Calculated properties

- beta-SrGeP₂O₈: r²SCAN+D3(BJ)-ATM (remark: doubtful: it includes the strain energy of another functional's geometry) formation enthalpy -2.58 eV per atom
- NaCsPH (P3m1): SG4 calculated minimum direct band gap 1.387 eV
- AlSb (F-43m), at 3 GPa: DFT-r2SCAN (remark: without LO-TO splitting) highest Γ-point phonon frequency 333 cm-1; vs expt.: AlSb (F-43m) at ambient pressure: highest zone-centre phonon 319 cm⁻¹ (infrared reststrahlen reflectivity)
- hexagonal La2O3 (P-3m1), +0.75% uniaxial strain along [1-100]: PET-MAD-S 1.6+D3(BJ) (machine-learned potential) volume 16.1 Å³/atom; vs expt.: unstrained La2O3 (Ia-3): volume 18.62 Å³/atom (diffraction)
- SiC₂N₄ (Pn3̄m), pressurized to 2 GPa: r²SCAN+D4 softest optical mode frequency at q = 0 (negative if unstable) -130.6 cm-1, average ε∞ 2.480, orientationally averaged refractive index in the long-wavelength limit 1.575, refractive index difference ne − no 0.000
- Pd₂Al (I4/mmm): HISS calculated electronic band gap 0.00 eV
- Ag₂Cd₂Ca (I4/mmm): DFT-r2SCAN formation enthalpy -0.16 eV per atom
- Ti₄TaCN₄ (P3m1): DFT-r2SCAN formation enthalpy -1.30 eV per atom
- Fe₂Si (P3̄m1): HSE12s (remark: doubtful) volume 12.7 Å³/atom
- Hf₃Se₂ (I4/mmm), uniaxial ε_[110] = +1.5%, ε⊥ = 0: r²SCAN+D3(BJ) mean NN distance 2.733 Å, minimum first-shell coordination distance d_min of Se 2.707 Å, longest Se bond length in the first coordination shell 2.838 Å
- AlInNi₂Pd₂Ti₂ (P4̄m2): DFT-PBEsol density of electronic states g(E) within roughly 0.2 eV on either side of the Fermi level 0.793 states/eV per atom, Hill-averaged shear modulus GH 46.72 GPa, E_Hill 128.3 GPa, C11 253.1 GPa, C12 94.63 GPa, C13 156.6 GPa
- PoSe₂ (C2/m): PET-MAD-S 1.6+D3(BJ) (machine-learned potential) (remark: without LO-TO splitting) highest Γ-point phonon frequency 167 cm-1
- SrIBr (Pnma): r²SCAN+D3(BJ) average ε∞ 3.861, orientationally averaged refractive index in the long-wavelength limit 1.965
- scheelite-type MoBaO₄ (I4₁/a), uniaxial [100] strain of +2.4%: DFT-r2SCAN unit cell dimension c 12.68 Å, D_calc 4.882 g/cm³, mean NN distance 1.933 Å, minimum first-shell coordination distance d_min of Ba 2.732 Å, longest Ba bond length in the first coordination shell 2.812 Å, average strain perpendicular to the loading direction -0.911 %; vs expt.: unstrained MoBaO4 (H0_4 type, I41/a): a = 5.57, c = 12.79 Å; unstrained MoBaO4 (scheelite, I41/a): density 4.975 g/cm³
- In₂CuAgTe₄ (I4̄2m), under biaxial strain of -1% in the (001) plane: B3LYP calculated minimum direct band gap 0.949 eV
- CoRuMgSi (F4̄3m): DFT-PBEsol density of electronic states g(E) within roughly 0.2 eV on either side of the Fermi level 0.587 states/eV per atom, average Fermi velocity 4.295 10⁵ m/s, Hill-averaged shear modulus GH 95.90 GPa, E_Hill 247.4 GPa, C11 334.2 GPa, C12 127.3 GPa
- NaK₃O₂ (P4̄m2): DFT-r2SCAN formation enthalpy -1.19 eV per atom
- BiFeLa₃ (R3m), under biaxial strain of +1% in the (0001) plane: DFT-HSE06 volume 29.6 Å³/atom
- BiSbTe2I2 (Pm): DFT (LDA) volume 35.3 Å³/atom
- CsSbCl₆ (R3̄), under biaxial strain of -2.4% in the (0001) plane: DFT-PBEsol static dielectric constant 6.4
- Pb₃BaSe₄ (Cmmm): DFT-r2SCAN (remark: doubtful) electron effective mass m* 0.17 m_e
- InAu₄La (F4̄3m), in the unit cell of LaCu₄In: DFT-r2SCAN calculated electronic band gap 0.00 eV
- AlGaB₂P₄ (Pm): DFT-PBEsol formation enthalpy -0.18 eV per atom
- Rb₂HOBr (P2₁/m): HSEsol volume 25.5 Å³/atom
- In₂Sc₂Y₃N₇ (R3̄m): DFT-HSE06 calculated electronic band gap 1.73 eV
- SnVTa (Imma): DFT-PBEsol calculated electronic band gap 0.00 eV
- CuAu₂FrSe₂ (C2/m), uniaxial ε_[010] = +2%, ε⊥ = 0: DSH calculated electronic band gap 3.11 eV
- ZnAu₂SiSe₂S₂ (C2): DFT-PBEsol softest optical mode frequency at q = 0 (negative if unstable) -29.54 cm-1
- V2MoCu (P4/nmm): DFT-PBEsol bulk resistivity at room temperature 21.8 μΩ-cm
- Nb₂Li₂Se₃Te (P3m1): DFT-PBEsol (remark: without LO-TO splitting) highest Γ-point phonon frequency 387 cm-1
- AlB2-type MgB2 (P6/mmm), +1.5% shear strain between [1-100] and [11-20]: SCAN+rVV10 density of electronic states g(E) within roughly 0.2 eV on either side of the Fermi level 0.219 states/eV per atom, average Fermi velocity 8.655 10⁵ m/s, ΔE vs. the undeformed cell 1.355 meV per atom, τ_shear 3.004 GPa
- CaSr₃S₂O₂ (P4/mmm): rSCAN orientationally averaged effective hole mass (harmonic average) 0.867 m_e